DFT results

1. ZrSiO4 (F-43m): HSE06 hybrid DFT calculated lowest direct band-gap energy E_dir 6.393 eV
2. Ba2HgO4Zn (No. 123), +1% biaxial strain in the (001) plane: HSEsol calculated lowest direct band-gap energy E_dir 2.402 eV
3. LiNbO3 (No. 33): HSE06@PBE calculated lowest direct band-gap energy E_dir 5.158 eV [expt.: LiNbO3 (R3c): smallest direct gap 3.8 eV (single crystal, optical absorption)]
4. InO7ScSi2 (No. 5), +3% uniaxial strain along [010]: rSCAN calculated lowest direct band-gap energy E_dir 3.885 eV
5. GeTi2O6 (C2), on the lattice of HfTi2O6: WC calculated lowest direct band-gap energy E_dir 3.278 eV
6. Al2As5Ga2In (No. 8): HSE06@PBE calculated lowest direct band-gap energy E_dir 1.497 eV
7. Ba2O6SnTi (No. 123): DFT (PBEsol) calculated lowest direct band-gap energy E_dir 2.559 eV
8. Janus SnSSe (P3m1): GW (G0W0 from PBE) calculated lowest direct band-gap energy E_dir 1.816 eV
9. AsSSbTe2, two-dimensional structure, +3% biaxial strain in its plane: HSE06@PBE calculated lowest direct band-gap energy E_dir 1.446 eV
10. akimotoite (MgO3Si), -3% biaxial strain in the (0001) plane: r2SCAN meta-GGA calculated lowest direct band-gap energy E_dir 7.760 eV [expt.: unstrained MgO3Si (enstatite, Pbca): band gap 8.8 eV (300 K, normal-incidence specular reflectance)]
11. ScTe2Tl (No. 140): PBE0 calculated lowest direct band-gap energy E_dir 2.416 eV
12. orthorhombic tridymite (SiO2) (C2221), +2.4% uniaxial strain along [100], other dimensions held: HSE06@PBE calculated lowest direct band-gap energy E_dir 7.304 eV [expt.: unstrained SiO2 (P42/mnm): optical gap 8.75 eV (single crystal, 290 K, optical absorption threshold)]
13. HfSSe (No. 156), +3% uniaxial strain along [0001]: PBE0@PBE calculated lowest direct band-gap energy E_dir 3.196 eV
14. CaF2Na2O (No. 123), -0.5% uniaxial strain along [001]: revPBE+D3(BJ) calculated lowest direct band-gap energy E_dir 2.445 eV
15. Cu2O (Pn-3m): HSE06+D3(BJ) calculated lowest direct band-gap energy E_dir 2.097 eV [expt.: band gap 2.16 eV]
16. Na4O9P2Ti (No. 67), +4.5% shear strain between [010] and [100]: r2SCAN meta-GGA calculated lowest direct band-gap energy E_dir 3.296 eV